At the B3LYP level, B3Cd4GdO10 (space group Cm) (remark: in its own antiferromagnetic order) shows a magnetization M of 0.00 Bohr magnetons per atom.
According to HSEsol, D022 Al3Nb has a V/N of 15.5 Å³/atom.
At the HSE06+D3 level, FeKO2 (space group Pbca) shows a V/N of 15.2 Å³/atom. Experiment gives it a volume of 15.55 Å³/atom (diffraction).
According to revPBE, Sr2Bi2O5 (space group Pnma) has a lattice parameter along the a axis of 15.292 Å, a unit-cell parameter b of 6.262 Å and a lattice constant c of 7.838 Å. Experiment gives Sr2Bi2O5 (Pnma) a = 14.307 Å (powder XRD, on the paper's own axes).
According to HSE06+D3, α-MnMoO4 (remark: D3 may have made this false) has a spin magnetic moment of Mn of 4.16 μ_B.
At the PET-MAD (a learned potential that was trained on r2SCAN), at its own relaxed structure and not DFT's level, C15 Ir2Sc shows a V/N of 16.6 Å³/atom. In the lab, it shows a volume of 16.53 Å³/atom (diffraction).
According to G0W0 from r2SCAN, CaOSZn (space group P63mc) (on the r2SCAN structure) has a calculated bandgap energy of 4.56 eV. When it is measured, the band gap is 3.7 eV (experimental value quoted from Sambrook et al. 2007).
At the HSE06 hybrid DFT level, thiospinel Cr2FeS4 shows a calculated direct band gap of 2.11 eV.
At the PBE0 level, Eu2O12W3 (space group C2/c) shows an ε(0) of 11.0.
According to PBE0, type-I clathrate K4Si23 has a ΔH_f of 0.03 eV atom⁻¹.
According to r2SCAN0, B1 HoN has a lattice parameter along the a axis of 4.839 Å. As measured, HoN (Fm-3m) has a = 4.87 Å (powder).
At the HSE06 hybrid DFT level, thortveitite-type Mn2P2O7 (space group C2/m) shows a lattice parameter along the a axis of 6.644 Å, a unit-cell parameter b of 8.598 Å, a lattice constant c of 4.566 Å and a unit-cell angle β of 102.87 deg. As measured, it has a = 6.62, b = 8.578, c = 4.538 Å (powder, 296 K, X-ray diffraction, on the paper's own axes).
At the revTPSS level, ThSi2-type BaGe2 shows a V/N of 27.5 Å³/atom. When it is measured, the volume is 27.76 Å³/atom (diffraction).
According to B3LYP, GdPd (space group Cmcm) has a magnetization M of 3.62 Bohr magnetons per atom.
According to revTPSS, B2 FeTi has a V/N of 12.5 Å³/atom. As measured, it has a volume of 13.18 Å³/atom (diffraction).
At the revPBE level, orthorhombic FeLuO3 (space group Pnma) shows a ΔH_f of -2.23 eV atom⁻¹.